* IGZO in P2/m, iridium dopant on a gallium site, with its cations ordered, net spin 0 μB at charge +2 and 1 μB at charge +1: hybrid DFT (HSE06) (remark: such values missed their lab check) lattice relaxation energy in charge state +2, starting from the relaxed structure of charge state +1 1.15 eV, Huang–Rhys factor in charge state +2, starting from the geometry of charge state +1 33, effective harmonic phonon energy of the q = +2 potential energy curve in the +2/+1 configuration coordinate diagram 30 meV, lattice relaxation energy in charge state +1, starting from the relaxed structure of charge state +2 1.27 eV, Huang–Rhys factor in charge state +1, starting from the geometry of charge state +2 35, effective harmonic phonon energy of the q = +1 potential energy curve in the +2/+1 configuration coordinate diagram 32 meV
* substrate-free ZrO₂ film with a thickness of 4 cation layers, cut parallel to the (100) plane of the polar Pca21 crystal, polar axis c, in-plane lattice relaxed, with areas as cut, bare: r2SCAN+rVV10 (remark: not checked against measurements; the k-mesh can miss a band edge) electron affinity (EA) from the bulk conduction band minimum, higher-vacuum-level face 3.89 eV, electron affinity χ of the lower-E_vac face, referenced to the bulk conduction band minimum 3.50 eV
* bare Cu(111) substrate, ordered monolayer of the thiol C6H5F9S (R-SH → RS* + ½ H2, R = 1H,1H,2H,2H-perfluorohexyl), 3.04 molecules per nm², 1 per cell: rev-vdW-DF2 (remark: without the metal adatoms that real thiolates bind) number of gauche defects in the tails 0 per cell, number of adsorbate–surface bonds averaged over the molecules 3 per molecule, average S–Cu bond length (molecule–surface) 2.48 Å
* gaseous RuCp(SiH3)(CO)⁺, doublet, cation of: carbonyl(cyclopentadienyl)(silyl)ruthenium: ωB97X-D3(BJ) Hirshfeld spin population of the silyl group 0.06, spin population (Hirshfeld) of coordinated CO 0.07
* clean cobalt (0001) surface, acetic acid adsorbed, 0.84 nm² cell: r2SCAN+rVV10 adsorption energy for molecular (undissociated) adsorption, negative if favorable -0.87 eV
* HCHO* on the Ni-terminated δ-Ni₂Si(100) surface (axes b < a < c): rev-vdW-DF2 shortest C–Ni bond length between adsorbate and surface 1.95 Å, shortest O–Si bond length between adsorbate and surface 1.69 Å, intramolecular C–H bond length of the adsorbed species 1.10 Å, intramolecular C–O bond length of the adsorbed species 1.43 Å
* interface model of orthorhombic Hf₀.₅Zr₀.₅O₂(100) on a-Al₂O₃, Zr atom (bonded to 6 O at 2.01 to 2.16 Å; 1.6 Å into the orthorhombic Hf0.5Zr0.5O2 from the interface) in a stack: r2SCAN ΔSCF on HSE06 geometries (remark: atoms' shifts narrowly missed their lab check; one small model of the interface; the alloy is an ordered stand-in) Zr 3d core-level shift relative to the mean binding energy inside orthorhombic Hf₀.₅Zr₀.₅O₂ -0.19 eV
* layered hexagonal (held flat) Al0.67Sc0.33N with Y on 2.08% of the cation sites, stress-free, one quasi-random Al31Sc16YN48 cell: r2SCAN+rVV10 (remark: the same calculation in HSE06 missed its lab check) theoretical energy band gap (counting any defect levels) 1.76 eV
* Cu impurity at the Σ9 (221)[1-10] symmetric tilt grain boundary in face-centered cubic Ir, one solute atom per 0.89 nm²: DFT (r2SCAN) (remark: not checked against measurements) energy change on moving the solute from a substitutional site in bulk Ir to the free-surface site where cleavage leaves it -0.47 eV
* a-InGaO (In:Ga = 1:5), O atom (bonded to 1 In and 2 Ga; 3.21 Å from the defect) at an O vacancy (charge +2; the missing O was bonded to 1 In and 2 Ga; nearest metals Ga at 2.0 Å, In at 2.4 Å, Ga at 2.5 Å, Ga at 3.4 Å and Ga at 3.7 Å): LAK on r2SCAN geometries (remark: such values missed their lab check; a learned potential made the glass; the structure isn't a minimum in HSE06; includes a lasting rearrangement of the glass) nuclear quadrupole coupling constant C_Q of ¹⁷O 3.03 MHz
* gaseous Fe(CO)3(PH3)⁺, doublet, cation of: tricarbonyl(phosphine)iron: ωB97X-D3(BJ) (remark: a ground state's spin is unsure) zero-point energy 1.452 eV
* iridium trifluoride in R-3c: RPBE//rev-vdW-DF2 (remark: not checked against measurements) formation energy -1.15 eV/atom; vs measured: formation enthalpy = -1013 kJ/mol for Ir2F6 (0 K)
* O interstitial near the amorphous HfO₂/amorphous In₃GaZn₂O₈ interface, 5.9 Å into the amorphous HfO2 from interface 1, bonded to 2 Hf + 1 O at charge +2, bonded to 3 Hf at charge -2: hybrid DFT (HSE06) (remark: one site in one model; the glass itself may hold the carrier; includes a wider rearrangement of the stack; the defect moves or rebonds away from this site; not converged with the cell's size; this method missed its lab check; includes rebonding) configuration-coordinate difference ΔQ between the +2 and 0 charge states 18.8 amu^½ Å
* homogeneous gas reaction RuO₄ + Si₂H₆ → RuO₂(SiH₃O)₂ (addition route): r2SCAN-D4 on a saddle from the learned potential OrbMol-v2 (remark: not checked against measurements; DFT didn't confirm this saddle) electronic energy change from the separated reactants to the transition structure on the singlet potential energy surface 43.5 kJ mol⁻¹
* amorphous 1:1:2 indium-gallium-zinc oxide, O atom (bonded to 2 Ga and 1 Zn; 3.72 Å from the defect) (the lower in coupling of 2 such) at interstitial H (charge +1; as a hydroxyl; nearest metals Zn at 2.4 Å, Zn at 2.6 Å, Zn at 2.9 Å, In at 2.9 Å and In at 3.4 Å): LAK on r2SCAN geometries (remark: such values missed their lab check; a learned potential made the glass) nuclear quadrupole coupling constant C_Q of ¹⁷O 3.83 MHz
* amorphous 4:1:1 indium-gallium-zinc oxide, O atom (bonded to 2 In and 1 Ga at 1.79 to 2.10 Å), defect-free, quenched sample 2: DFT (r2SCAN) (remark: such values missed their lab check; a learned potential made the glass) nuclear quadrupole coupling constant C_Q of ¹⁷O 5.38 MHz, quadrupolar asymmetry parameter η_Q 0.41
* dissociation step *Al(CH₃)I → *AlI + *CH₃ on the Al-terminated (001) facet of theta-phase CuAl₂: rev-vdW-DF2 (remark: this method missed its lab check) reaction barrier measured from the adsorbed reactant 0.60 eV
* (2×1) reconstruction of clean Si(001), band of the Si-H stretch of SiH bonded to three Si (one mode per cell) at the reacting site after the step NH3(g) → NH2* + H* (at the two atoms of one dimer (bare Si and bare Si)), 2.4 nm² cell: DFT (PBEsol) (remark: the product may have lower forms) harm. freq. 2092 cm⁻¹
* YCoIn₅ in P4/mmm, r2SCAN structure: r2SCAN + SOC average Fermi velocity 7.32 ×10⁵ m/s
* vacancy-compensated Er-doped Hf₀.₅Zr₀.₅O₂ (monoclinic, P21/c) with 6.25% Er on cation sites and 1.56% vacancies on O sites, clamped to the polar phase's (001) plane at +2% biaxial strain, in its own lowest orientation, one quasi-random Hf15Zr15Er2O63 cell: DFT (LDA) (remark: not checked against measurements) shortest pseudocubic lattice parameter 5.111 Å, median of the three pseudocubic lattice parameters 5.115 Å, longest pseudocubic lattice parameter 5.310 Å
* amorphous 2:1:2 indium-gallium-zinc oxide, Ga atom (bonded to 4 O at 1.82 to 1.88 Å) (the higher in coupling of 2 such), defect-free, quenched sample 1: r2SCAN with semicore states (remark: such values missed their lab check; a learned potential made the glass) NQCC C_Q for Ga-71 -12.5 MHz
* sapphire (aluminum oxide), copper in an interstitial position, charge +2, spin 1/2, about Ci symmetry, nucleus: O with 4 Al at 1.91 to 2.07 Å and 1 Cu at 1.93 Å, 1.93 Å from the atom with the most spin, mean of 4 alike: r2SCAN on HSE06 geometries (remark: in a test radical the isotropic part was over 25% off the all-electron value) isotropic ¹⁷O HFCC -35.3 MHz, uniaxial hyperfine constant b of the oxygen-17 nucleus (A∥ = a + 2b) -16.5 MHz
* polar orthorhombic (Pca21) HfO2 with Ti on 9.38% of the cation sites, stress-free, one quasi-random Hf29Ti3O64 cell, uniform polarization reversal with oxygen crossing the cation planes, through Pbcm: DFT (PBEsol) (remark: the same calculation in r2SCAN+rVV10 missed its lab check; real films switch at far lower fields) intrinsic E_c from the steepest slope of the path (forward) 16.3 MV/cm, intrinsic E_c from the steepest slope of the path (backward) 16.3 MV/cm
* NH₂/OH/NH-terminated amorphous Si₂N₂O (1.7, 3.4 and 3.4 groups/nm², respectively), reaction O-H* + Hf(NEtMe)4 → O-Hf(NEtMe)3* + HNEtMe (Hf(NEtMe)4 = tetrakis(ethylmethylamido)hafnium), 1.18 nm² cell, gas at 10 Pa: transition-state theory on optB88-vdW//r2SCAN+rVV10 (remark: r2SCAN+rVV10 missed its lab check on sticking probabilities; an upper limit; crowded by its periodic images; its edge-sharing tetrahedra may be unusually reactive; no saddle was found; one patch of a glass that a learned potential made; the slab has a lower form) log10 of the net rate per site in s⁻¹ at 150 °C, for this reaction in the absence of competing ones 4.1, log10 of the net rate per site in s⁻¹ at 250 °C, for this reaction in the absence of competing ones 4.1, log10 of the net rate per site in s⁻¹ at 350 °C, for this reaction in the absence of competing ones 4.0, log10 of the net rate per site in s⁻¹ at 450 °C, for this reaction in the absence of competing ones 4.0
* 4H-silicon carbide in P6₃mc, yttrium dopant on a silicon site, 4H polytype, quasi-cubic (k) Si site, charge -1, no free-carrier scattering, 1e20 defects/cm³, averaged over directions: HSE06 (partly with r2SCAN force constants) + T-matrix and Boltzmann transport (remark: the same calculation in r2SCAN missed its lab check on dopants that give free carriers; the defect's scattering is probably a little low; from a small supercell, whose images affect the defect strongly) κ_L at 200 K 240 W/(m K), κ_L at 400 K 127 W/(m K), κ_L at 600 K 90.3 W/(m K)
* perovskite-type SrTiO₃, (110) film at +1% biaxial strain, space group Cc, pseudocubic axes a ≤ b, single domain at 0 K and fixed strain: DFT (PBEsol) (remark: the same calculation in r2SCAN+rVV10 missed its lab check; a very soft mode makes the permittivity uncertain normal to the film; the cell is polar, so this may be a frozen ferroelectric's response; omits the quantum motion that keeps real SrTiO3 non-polar) smallest principal value of the zero-frequency dielectric tensor 76.1, intermediate principal value of the static permittivity tensor 255, max. principal static k-value 379
* the gas-phase ion-pair formation e⁻ + GeMe3(O2CH) → GeMe3⁺ + O2CH⁻ + e⁻: B2GP-PLYP-D3(BJ)//ωB97X-D3(BJ) (remark: not checked against measurements) thermochemical onset at 0 K 7.39 eV
* gaseous BH(OMe), name: hydrido(methoxo)boron: binary-encounter-Bethe (BEB) theory on Hartree-Fock orbitals with an ωB97M-V threshold (remark: not checked against measurements) total electron-impact ionization cross section at 8 eV 0.0193 Å², total electron-impact ionization cross section at 10 eV 0.282 Å², total electron-impact ionization cross section at 12 eV 0.521 Å², total electron-impact ionization cross section at 15 eV 0.939 Å², total electron-impact ionization cross section at 20 eV 2.12 Å², total electron-impact ionization cross section at 30 eV 4.19 Å²
* a-InGaO (In:Ga = 2:1), O atom (bonded to 3 In at 1.99 to 2.08 Å), defect-free, quenched sample 1: DFT (r2SCAN) (remark: such values missed their lab check; a learned potential made the glass) nuclear quadrupole coupling constant C_Q of ¹⁷O 5.08 MHz, quadrupolar asymmetry parameter η_Q 0.20
* gaseous Ir(EtCp)(cod), name: (1,5-cyclooctadiene)(ethylcyclopentadienyl)iridium: ωB97X-D3(BJ) zero-point energy 8.908 eV
* the reaction MoO2Br2* + B* → MoO2Br* + BBr* on Mo(110) precovered with 23.2 B per nm², 1.12 nm² cell: harmonic transition-state theory on r2SCAN+rVV10//rev-vdW-DF2 (remark: the same calculation in rev-vdW-DF2 missed its lab check on clean surfaces' barriers; only an estimate, as no saddle converged; may be too fast, as any rise to the separated fragments isn't counted) log10 of the forward rate constant in s⁻¹ at 200 °C, per site at unit coverages 9.4, log10 of the forward rate constant in s⁻¹ at 300 °C, per site at unit coverages 9.7, log10 of the forward rate constant in s⁻¹ at 400 °C, per site at unit coverages 10.0
* substrate-free Hf₀.₅Zr₀.₅O₂ film 6 cation layers thick, cut parallel to the (001) plane of the monoclinic P21/c crystal, Hf and Zr in alternate planes, with 1 × (O replaced by NH) on each face per 27 Å² cell: r2SCAN+rVV10 (remark: not checked against measurements; sensitive to the arrangement of H) average bond length of 4-fold coordinated O at the surface with the lower vacuum level 2.23 Å, ⟨q_Bader⟩ of O bound to 4 cations at the lower-E_vac surface -1.37 e